Simulation summary

compound & symmetry & case & observed & functional & remark & highest Γ-point phonon frequency [1/cm] \\
\hline
MgScTiCSn & Pmmm, orthorhombic & +1.5% uniaxial strain along [010] & - & HSE03 & without LO-TO splitting & 587 \\
Mg2ThS4 & Cmmm, orthorhombic & - & - & DFT (PBEsol) & without LO-TO splitting & 308 \\
Cu3In4 & R-3m, rhombohedral & - & - & MACE-MPA-0 (machine-learned potential) & without LO-TO splitting & 133 \\
beta-Si3N4 & - & -1% uniaxial strain along [0001] & unstrained Si3N4 (P63/m): highest zone-centre phonon = 1047 cm⁻¹ (Raman) & DFT (r2SCAN) & without LO-TO splitting & 1078 \\
K2AgNbO4 & I-4 & - & - & MACE-MPA-0 (machine-learned potential) & without LO-TO splitting & 744 \\
PbHgBr2I2 & C2/m, monoclinic & - & - & rVV10 & without LO-TO splitting & 120 \\
Sr5MgO6 & C2/m, monoclinic & - & - & DFT (r2SCAN) & without LO-TO splitting & 464 \\
GeSiC & P-3m1, trigonal & - & - & PET-OMat-S (machine-learned potential) & without LO-TO splitting & 890 \\
ordered Mg0.4Cd0.6S & R3m, rhombohedral & at 1 GPa & - & DFT (r2SCAN) & without LO-TO splitting & 400 \\
CuAl2-type Ta2Ni & - & +3% biaxial strain in the (001) plane & - & DFT (PBEsol) & without LO-TO splitting & 364 \\
ZrRuFeSn & F-43m, cubic & +0.8% uniaxial strain along [110] & - & DFT (PBEsol) & without LO-TO splitting & 225 \\
InGa5P3Sb3 & P3m1 & - & - & DFT (PBEsol) & without LO-TO splitting & 347 \\
BaMgPd2Zn2 & P-3m1, trigonal & +0.5% biaxial strain in the (11-20) plane & - & hybrid DFT (HSE06) & without LO-TO splitting & 233 \\
InGaAlN3 & P3m1 & at 2.5 GPa & - & DFT (r2SCAN) & without LO-TO splitting & 777 \\
YMn2Ga2 & I4/mmm, tetragonal & - & - & PET-OMat-S (machine-learned potential) & not the ground state; without LO-TO splitting & 252 \\
InGa6Sb7 & R3m, rhombohedral & - & - & DFT (r2SCAN) & without LO-TO splitting & 225 \\
Ba2YZrO6 & C2/m, monoclinic & -2.4% biaxial strain in the (001) plane & - & DFT (PBEsol) & without LO-TO splitting & 727 \\
Tl2GeClBr3 & Immm, orthorhombic & - & - & BEEF-vdW & without LO-TO splitting & 111 \\
Al3P2Sb & I-4m2, tetragonal & +2% uniaxial strain along [001] & - & DFT (r2SCAN) & without LO-TO splitting & 423 \\
HfTi2Pt4As4 & I-42m, tetragonal & - & - & PET-MAD-S 1.6 (machine-learned potential) & without LO-TO splitting & 277 \\
ordered Sc0.25Al0.75N & Amm2, orthorhombic & at 10 GPa & - & DFT (PBEsol) & without LO-TO splitting & 758 \\
polar orthorhombic ZrO2 & - & -0.5% biaxial strain in the (010) plane & unstrained ZrO2 (monoclinic, P21/c): highest zone-centre phonon = 753 cm⁻¹ (powder, Raman spectroscopy) & DFT (PBEsol) & without LO-TO splitting & 713 \\
CsKPdCl4 & Pmmm, orthorhombic & - & - & BEEF-vdW & without LO-TO splitting & 291 \\
AlInTeS5 & P1, triclinic & on the lattice of InGaTeS5 & - & PET-MAD-S 1.6 (machine-learned potential) & without LO-TO splitting & 481 \\